## Bi3 Sb1 Te6 (Cm, No. 8), 2D slab, 1-layer
HSE06+D3(BJ) results
conduction band minimum below the vacuum level: 4.2 eV

## ordered Ge0.5Si0.5O2(110) slab (I41md, No. 109), 8.6 Å thick
DFT-r2SCAN results
ionization potential (IP): 9.0 eV

## ordered Mg0.8Cd0.2S (Cm, No. 8), neutral point defect Li_i, 30 atoms per supercell
DFT (LDA) results
remark: doubtful
total spin moment ms of the cell: 0.003 μB
max. atomic spin moment ms: 0.000 μB

## delta′-NbN(10-10) slab, 5.2 Å thick
r²SCAN+rVV10 results
surface energy: 2.7 J/m²

## Hf1 Ru1 (Cmmm, No. 65), point defect Ag_Ru, doped at 1 in 16, biaxially strained by -2% in the (110) plane
DFT-PBEsol results
a: 4.448 Å
b-axis length: 4.644 Å
unit-cell edge length c: 3.145 Å
average of the 14 shortest interatomic distances from the doping site: 2.969 Å
volume change per atom: 0.611 %

## Bi1 Sb1 Te3 (Cm, No. 8), 2D slab, 1-layer
PBE+D3(BJ) results
electron band mass: 0.10 m0

## K2AlInTe4 (I-42m)
DFT-PBEsol results
average volume per atom: 32 A^3/atom

## Ti3HfCN3 (P4/mmm), neutral Hf vacancy, 32-atom cell, from the pure elements
DFT-r2SCAN results
remark: doubtful: it includes the strain energy of another functional's geometry
defect formation energy: 5.2 eV

## 2H delafossite AgAlO2
MACE-MPA-0 (machine-learned potential) results
average volume per atom: 12 A^3/atom
expt.: volume 11.09 Å³/atom (diffraction)

## ordered In0.4Al0.6As (R3m, No. 160)
PET-OMAD-S (machine-learned potential) results
formation energy: -0.3 eV/atom

## Hf2 S8 Ti1 Zr1 (P2/m, No. 10)
r²SCAN+D3(BJ) results
hole effective mass (harmonic mean over directions): 0.739 m0

## Al2 N3 Y1(110) slab (Cmc21, No. 36), 5.0 Å thick
DFT-HSE06 results
calculated energy gap: 2.5 eV

## Co3 Ge2(11-20) slab (P-6m2, No. 187), 7.9 Å thick
DFT-PBE results
surface energy: 1.4 J/m²

## Sr2SeS (P4/mmm), Sb substituting for Se, 1 in 8
DFT-r2SCAN results
total spin moment ms of the cell: 1 μB
max. atomic spin moment ms: 0.286 μB

## Ge5 Si9 (P1, No. 1), neutral point defect V_Si (site 6 of 9), Ge-rich limit, 28-atom supercell
DFT-PBE results
defect formation energy: 2.8 eV

## NiAs-type NiTe (P63/mmc), neutral B interstitial, under +0.5% of biaxial strain in the (0001) plane, 32-atom cell, Te-rich
DFT-PBE results
remark: doubtful: it includes the strain energy of another functional's geometry
defect formation energy: 3.1 eV

## Mg2InAl3O8 (R-3m), neutral In-on-Al antisite, 28-atom cell, from the pure elements
MACE-MPA-0 (machine-learned potential) results
defect formation energy: 4.5 eV

## ThCr2Si2-type LaNi2As2(101) slab, 3.8 Å thick
PET-OMat-S (machine-learned potential) results
surface energy: 0.8 J/m²

## Ga1 Lu1 O3(11-20) slab (R3c, No. 161), 8.1 Å thick
MACE-MPA-0+D3(BJ) (machine-learned potential) results
surface energy: 1.5 J/m²

## Cd1 S1 Se1 Sn1 (R3m, No. 160), 2D slab, 2-layer
rev-vdW-DF2 results
remark: doubtful
ionization potential (IP): 5.4 eV

## 1T-HfS2, 2D slab, 2-layer
r²SCAN+rVV10 results
ionization potential (IP): 6.7 eV

## Ba2 Nb1 O6 Ti1 (P4/mmm, No. 123), point defect Sr_Ba, 1 in every 6 substituted
PET-OMat-S (machine-learned potential) results
energy of substitution: -0.1 eV

## C1 N1 Zr2 (P4/mmm, No. 123), neutral point defect V_N (site 2 of 2), 48 atoms per supercell
DFT-PBE results
average DOS within approximately ±0.4 eV of the Fermi level: 0.257 states/eV per atom

## Pd1 Pt1(110) slab (I41/amd, No. 141), 9.8 Å thick
DFT-PBE results
surface energy: 1.8 J/m²

## Ta4RuNi (I422), (100) surface, 12.5 Å film
DFT-PBE results
average nearest-neighbor distance: 2.586 Å
extent of the slab's atomic coordinates along the surface normal: 10.59 Å
minimum interatomic distance: 2.511 Å

## B2 C1 Ni2 Y1 (I4/mmm, No. 139), point defect Cu_Ni, dopant: Cu, 25%
DFT-PBE results
average DOS within approximately ±0.4 eV of the Fermi level: 0.450 states/eV per atom

## Si4 Ta1 Ti1(010) slab (P21/m, No. 11), 5.3 Å thick
RPBE results
calculated energy gap: 0.0 eV

## S1 Se1 Te1 Zn3(11-20) slab (P3m1, No. 156), 4.1 Å thick
DFT-PBEsol results
conduction band minimum below the vacuum level: 3.3 eV

## Hf1 I2 P2 Zr1, 2D slab
DFT-PBEsol results
a: 3.872 Å
b-axis length: 6.840 Å
average nearest-neighbor distance: 2.662 Å
thickness d from the bottommost to the topmost atom: 3.478 Å
mean interatomic distance between iodine and its 3 nearest neighbouring atoms: 3.030 Å

## Ge1 N4 Si2 (P21/m, No. 11), point defect S_N (site 3 of 4), 1 in every 16 substituted
DFT-PBEsol results
remark: doubtful
unit-cell edge length c: 7.848 Å
average of the 3 shortest interatomic distances from the doping site: 2.209 Å

## Ba1 F6 Sn1 (R-3, No. 148), point defect In_Sn, 1 in every 4 substituted
DFT-PBEsol results
total spin moment ms of the cell: 1 μB
max. atomic spin moment ms: 0.130 μB

## Co1 Si2 (I4/mmm, No. 139), point defect Ni_Si, doped at 1 in 16, biaxially strained by -0.8% in the (001) plane
DFT-PBEsol results
average DOS within approximately ±0.4 eV of the Fermi level: 0.422 states/eV per atom